Computed values

When NiAgTlF4 (space group #107) is calculated with DFT-PBEsol (remark: doubtful), the electron effective mass is 1.50 m_0.
When GaBP2 (space group P3m1) (-1.6% biaxial strain in the (0001) plane) is calculated with HSE06@PBE, the calculated bandgap energy is 0.80 eV.
When SnHfGe2O8 (space group #35) is calculated with MACE-MPA-0+D3(BJ) (machine-learned potential) (remark: without LO-TO splitting), the top zone-centre optical mode is 796 cm^-1.
We ran MACE-MPA-0 (machine-learned potential) on Al6CuNiTi2Co2 (space group #25) and found that its lowest zone-center optical phonon frequency (negative if imaginary) is 81.51 cm^-1.
We ran SevenNet-l3i5 (machine-learned potential) on TaNbO4 (space group Cmmm) (at 3 GPa) and found that its cell volume per atom is 12.0 Å³/atom.
We ran PET-OMat-S (machine-learned potential) on AlGa3In2P6 (space group #8) and found that its bulk modulus K is 69 GPa.
We ran DFT-PBE on Co3V3C (space group #227) and found that its unit cell dimension a is 10.69 Å.
We ran MACE-MPA-0 (machine-learned potential) on C15 ScIr2 (space group Fd-3m) (+1.6% biaxial strain in the (110) plane) and found that its E(ε) − E(0) is 8.359 meV/atom and its average in-plane stress (tensile positive) is 4.818 GPa.
When CdCu2GeTe4 (space group #82) ((110) biaxial strain, ε = +1.5%) is calculated with DFT-PBE, the cell volume per atom is 30.2 Å³/atom.
We ran hybrid DFT (HSE06) on a sheet of tungsten dioxide (WO2) and found that its VBM depth below vacuum is 6.98 eV.
We ran optB88-vdW on Cd3MgSSe3 (space group #160) (under +1.8% shear between [1-100] and [11-20]) and found that its electron effective mass is 0.10 m_0.
We ran DFT-PBEsol on ZrSi3Ge4 (space group #25) and found that its calculated bandgap energy is 0.00 eV.
When 19H-silicon carbide ((0001) biaxial strain, ε = -2.4%) is calculated with DFT-PBE, the E(ε) − E(0) is 23.27 meV/atom and the average in-plane stress (tensile positive) is -15.41 GPa.
We ran DFT-PBE on Cu2CaGe2 (space group #139) and found that its DOS within ~0.2 eV of EF is 0.318 states/eV per atom.
We ran DFT-PBEsol on CuZnRb2Cl6 (space group #164) and found that its DOS within ~0.2 eV of EF is 0.408 states/eV per atom, its spin polarisation near the Fermi level is -97.43 % and its highest spin moment of any atom is 0.504 μB.
When LaCu2 (space group P6/mmm) (-1.5% biaxial strain in the (11-20) plane) is calculated with PET-OMat-S (machine-learned potential), the cell volume per atom is 20.5 Å³/atom. Experiment gives unstrained LaCu2 (P6/mmm) a volume of 20.81 Å³/atom (diffraction).
We ran DFT (r2SCAN) on BiCd4YO4 (space group #123) and found that its C44 is 31.09 GPa.
We ran DFT-PBEsol on a sheet of HfSnS4 (remark: doubtful: the gap is so narrow that the bands may be inverted) and found that its mh* (harmonic average over directions) is 0.294 m_0.
When Al5Ag3 (space group #38) is calculated with EAM (force field), the bulk modulus K is 102 GPa.
When AlCa3 (space group #225) is calculated with revTPSS, the calculated bandgap energy is 0.00 eV.
When GaIn2B2P5 (space group #160) is calculated with PET-OMat-S (machine-learned potential), the C44 is 37.62 GPa, the νH is 0.285, the HV (empirical estimate) is 6.032 GPa, the polycrystalline P-wave velocity is 5.640 km s⁻¹, the polycrystalline transverse sound velocity is 3.094 km s⁻¹ and the Debye temperature from elastic constants is 385.3 K.
We ran HSEsol on a sheet of Sc2Se2Te and found that its EA is 4.49 eV.
We ran rVV10 on NbFeS2Se2 (space group #187) and found that its magnetic moment is 0.27 μB/atom.
We ran DFT-PBEsol on Ga2In4YLu (space group #25) ((001) biaxial strain, ε = +3%) and found that its unit cell dimension a is 4.501 Å, its lattice constant b is 4.583 Å, its unit-cell edge length c is 8.702 Å, its ρ is 7.978 g/cm3, its nearest-neighbor distance averaged over all atoms is 3.103 Å and its min. Y–1NN distance is 3.083 Å.